DFT results

MACE-MPA-0 (machine-learned potential) predicts that CsCl-type PdIn (+2.25% uniaxial strain along [111]) has a volume of 18.0 A^3/atom.
PBEsol predicts that WTaTiC3 (#174) has a bulk modulus B_0 of 298 GPa.
r2SCAN gives Zn2Al (#65) a min. optical phonon freq. at Γ (imag. as negative) of 94.99 1/cm.
PBEsol gives BaLa2Au (#99) a formation energy per atom of -0.31 eV/atom.
HLE17 gives Ga2Al3N5 (R3m) a directional harmonic mean hole mass ⟨1/m_h*⟩⁻¹ of 0.639 m0.
PBEsol predicts that CsInC2S6 (#148) (remark: without LO-TO splitting) has a top zone-centre optical mode of 904 1/cm.
mBJ gives beta-cobalt(II) pyroarsenate (at 10 GPa) a largest single-site spin moment (m_max) of 2.815 Bohr magnetons.
In the lab, unstrained BaO (Fm-3m) shows a highest zone-centre phonon of 146 cm⁻¹ (infrared TO mode). WC predicts that B8 baria (-1.2% uniaxial strain along [1-100]) (remark: without LO-TO splitting) has a top zone-centre optical mode of 431 1/cm.